{"compound": "Be1 S2 Zn1", "space_group": "I-42d", "method": "HSE06+BSE", "refractive index at 589 nm with excitons": 2.527}
{"compound": "Au3 Ti2", "space_group": "P4/nmm", "method": "HSE06 hybrid DFT", "volume [Å³ per atom]": 16.8}
{"compound": "1T-Li2NiO2", "method": "DFT (PBEsol)", "formation energy [eV per atom]": -1.36}
{"compound": "Fe1 Sn2", "space_group": "Fmmm", "method": "DFT (PBEsol)", "formation energy [eV per atom]": -0.07}
{"compound": "N6 Ti2 W3 Zr1", "space_group": "P4/mmm", "method": "PET-OMat-S (machine-learned potential)", "formation energy [eV per atom]": -0.78}
{"compound": "In1 O3 Y1", "space_group": "Cm", "method": "r²SCAN+D3(BJ)-ATM", "mean electronic relative permittivity": 4.321, "long-wavelength refractive index (mean over directions)": 2.079}
{"compound": "Mg3ZnSe4", "space_group": "P-43m", "method": "HSE06 hybrid DFT", "computed band gap [eV]": 3.21}
{"compound": "As1 Sb5 Y3 Zr3", "space_group": "Cm", "method": "DFT (PBEsol)", "longitudinal speed of sound in a polycrystal [km/s]": 4.574, "transverse speed of sound in a polycrystal [km/s]": 2.496, "elastic Debye temperature [K]": 282.3}
{"compound": "Al1 In2 N1 P2", "space_group": "P3m1", "method": "PET-MAD-S 1.6 (machine-learned potential)", "remark": "without LO-TO splitting", "highest zone-center phonon [cm⁻¹]": 692}
{"compound": "corundum V2O3", "space_group": "R-3c", "system": "-3% isotropic strain within the (10-10) plane", "method": "r2SCAN meta-GGA", "magnetic moment [μB per atom]": 0.80}
{"compound": "Ca1 In1 S1 Y2", "space_group": "P4/mmm", "method": "WC", "bulk modulus [GPa]": 61}
{"compound": "AgInSb", "space_group": "Ima2", "method": "DFT (PBEsol)", "remark": "doubtful: the k-mesh, or the interpolation on it, may be too coarse", "density of states within about 0.4 eV of the Fermi level [states/eV per atom]": 0.401}
{"compound": "B1 Mg3 N3", "space_group": "P4/mmm", "system": "uniaxial strain ∥ [110]: +2.4%", "method": "DFT (PBEsol)", "remark": "without LO-TO splitting", "highest zone-center phonon [cm⁻¹]": 1737}
{"compound": "Ag2 Pd1 Ti1", "space_group": "Pmmn", "method": "vdW-DF-C09", "density of states within about 0.2 eV of the Fermi level [states/eV per atom]": 0.678}
{"compound": "Hf1 Pb1 Pd1", "space_group": "F-43m", "method": "HSE06 hybrid DFT", "computed smallest direct gap [eV]": 1.680}
{"compound": "Ga2AlAsBi2", "space_group": "P3m1", "system": "on the lattice of Ga2AlAsSb2", "method": "HSE06 hybrid DFT", "computed band gap [eV]": 0.00}
{"compound": "In1 Pd1 Ta1", "space_group": "Cmcm", "method": "MACE-MPA-0 (machine-learned potential)", "volume [Å³ per atom]": 17.8}
{"compound": "Al1 As3 In3 P1", "space_group": "R3m", "system": "uniaxial strain ∥ [1-100]: +3%", "method": "HSE06 hybrid DFT", "remark": "without LO-TO splitting", "highest zone-center phonon [cm⁻¹]": 364}
{"compound": "B2 Ge1 Mg1 O6", "space_group": "R-3", "method": "DFT (PBEsol)", "remark": "without LO-TO splitting", "highest zone-center phonon [cm⁻¹]": 1232}
{"compound": "Ge1 Mg2 P4 Pb1", "space_group": "I-4", "method": "r2SCAN meta-GGA", "hole mass (harmonic mean over directions) [m_e]": 0.400}
{"compound": "Bi1 Ni6 V1", "space_group": "P4/mmm", "system": "-3% biaxial strain in (001), no Poisson relaxation", "method": "HSE06 hybrid DFT", "computed band gap [eV]": 0.00}
{"compound": "Ga2 Li1 Ru1", "space_group": "Fm-3m", "method": "DFT (PBEsol)", "electron-phonon coupling constant λ": 0.676, "electrons' mean free path at 300 K [nm]": 5.030}
{"compound": "Na2 S1 Sb2 Se1 Te2", "space_group": "P1", "method": "r2SCAN meta-GGA", "hole mass (harmonic mean over directions) [m_e]": 0.355}
{"compound": "As1 B2 Sb1", "space_group": "R3m", "system": "uniaxial strain ∥ [1-100]: +3%", "method": "DFT (PBEsol)", "energy relative to the unstrained cell [meV/atom]": 10.18, "uniaxial stress, positive in tension [GPa]": 6.824}
{"compound": "Mo", "space_group": "Fd-3m", "method": "r2SCAN meta-GGA", "computed band gap [eV]": 0.00, "experiment": "Mo (Im-3m): band gap 0 eV (a metal, no gap)"}
{"compound": "F6 Ga1 Na1 Tl2", "space_group": "P-3m1", "method": "PET-MAD-S 1.6 (machine-learned potential)", "remark": "without LO-TO splitting", "highest zone-center phonon [cm⁻¹]": 508}
{"compound": "Mg3Zn2S4Te", "space_group": "P1", "method": "DFT (PBEsol)", "volume [Å³ per atom]": 22.8}
{"compound": "2H-YCuO2", "system": "[11-20]–[1-100] shear strain: +3.6%", "method": "TM", "energy relative to the unstrained cell [meV/atom]": 3.571, "shear stress [GPa]": 2.073}
{"compound": "MgP2O6", "space_group": "P-31m", "system": "on the lattice of MgAs2O6", "method": "HSE06 hybrid DFT", "computed band gap [eV]": 5.88}
{"compound": "Sn1 V1", "space_group": "I4/mmm", "method": "LAK", "formation energy [eV per atom]": 0.06}
{"compound": "La1 Sb1 Se6 Sn1", "space_group": "P312", "method": "HSE06 hybrid DFT", "computed band gap [eV]": 0.81}
{"compound": "LuCu4In", "space_group": "F-43m", "system": "+3.6% biaxial strain in the (001) plane", "method": "HSE06 hybrid DFT", "volume [Å³ per atom]": 16.1}